First-principles data

Q: What does HISS give for a P$_4$N$_6$O(010) slab (Pnnm, orthorhombic) (6.9 Å thick layer)?
A: The theoretical band gap is 4.38 eV.

Q: What does N12-SX give for KPbF2Br (Cmcm)?
A: The theoretical band gap is 5.23 eV.

Task: estimate the HSE06 result for the (101) surface of Ca2Rh (I4/mcm) (6.9 Å film).
Answer: theoretical band gap 0.00 eV

Task: estimate the r²SCAN+SOC result for the (0001) face of HfGe$_2$ (hafnium digermanide) (P6$_2$22, hexagonal) (16.3 Å thick layer).
Answer: theoretical band gap 0.00 eV
Measurements on bulk HfGe2 (Cmcm) find a band gap of 0 eV (a metal, no gap).

Q: What does HSE12s give for a Sc$_5$SiS$_4$(110) slab (I4/m, tetragonal) (17.5 Å thick layer)?
A: The theoretical band gap is 0.00 eV.

Task: estimate the HSE06 result for AgPd$_3$ (P6$_3$/mmc, hexagonal).
Answer: theoretical band gap 0.00 eV

Task: estimate the HSE06 result for In3Se4 (Fd-3m).
Answer: theoretical band gap 0.00 eV
Measurements on In3Se4 (phase not stated) find an optical gap of 0.55 eV (approximate, self-doped n-type).

Q: What does HSE06 give for CuZr$_4$As (P4/mcc, tetragonal)?
A: The theoretical band gap is 0.00 eV.

Task: estimate the PBEsol result for SnGeTe$_4$ (I$\bar{4}$, tetragonal).
Answer: theoretical band gap 0.00 eV

Q: What does HSE06 give for a CuSrSeF(100) slab (P4/nmm, tetragonal) (8.0 Å thick layer)?
A: The theoretical band gap is 2.29 eV.
Measurements on CuSrSeF (P4/nmm) find a band gap of 2.8 eV (film, UV-vis-NIR optical transmission).

Q: What does HISS give for a CaPtH4(100) slab (Immm) (11.6 Å film)?
A: The theoretical band gap is 2.67 eV.

Q: What does PBEsol+DMFT give for Ni$_2$PtRh (I$\bar{4}$m2, tetragonal)?
A: The theoretical band gap is 0.00 eV.